{"compound": "rhombohedral In₇P₄As₃", "space_group": "R3m", "method": "GFN1-xTB (tight binding)", "elastic modulus C44 [GPa]": 17.33, "isotropic Poisson ratio (VRH)": 0.352, "Vickers hardness (empirical model) [GPa]": 3.014, "longitudinal wave velocity of the polycrystalline aggregate [km/s]": 4.170, "vt (polycrystal) [km/s]": 1.991, "Debye temperature from elastic constants [K]": 221.8}
{"compound": "BaPbHfZrO6", "space_group": "Pmmm", "method": "r²SCAN", "remark": "doubtful", "harmonic average of the effective mass of holes over crystal directions [m0]": 1.624}
{"compound": "wurtzite GaN", "method": "GGA-PBE", "average volume per atom [Å³ per atom]": 12, "experimental value": "volume 11.52 Å³/atom (diffraction)"}
{"compound": "hexagonal K₃P", "space_group": "P6₃/mmc", "method": "LDA", "G_VRH [GPa]": 8.22, "isotropic Young's modulus in the Voigt–Reuss–Hill (VRH) scheme [GPa]": 21.32, "elastic modulus C11 [GPa]": 31.23, "elastic modulus C12 [GPa]": 16.25, "elastic modulus C13 [GPa]": 5.73, "elastic modulus C33 [GPa]": 39.10}